When rock-salt HgS in Fm-3m (at 2 GPa) is calculated with GGA-PBE, the average volume per atom is 21 Å³ per atom. Experiment gives HgS (F-43m) at ambient pressure a volume of 25.05 Å³/atom (diffraction). We ran SevenNet-0 (machine-learned potential) on PbSn2C3 in P3m1 (-3% uniaxial strain along [0001]) and found that its average volume per atom is 17 Å³ per atom. When monoclinic Ta$_2$HfPbSe$_8$ in Cm, No. 8 is calculated with GGA-PBEsol, the average volume per atom is 28 Å³ per atom. When tetragonal ordered Hf$_{0.8}$Zr$_{0.2}$N in I4/mmm, No. 139 is calculated with r²SCAN, the average volume per atom is 12 Å³ per atom.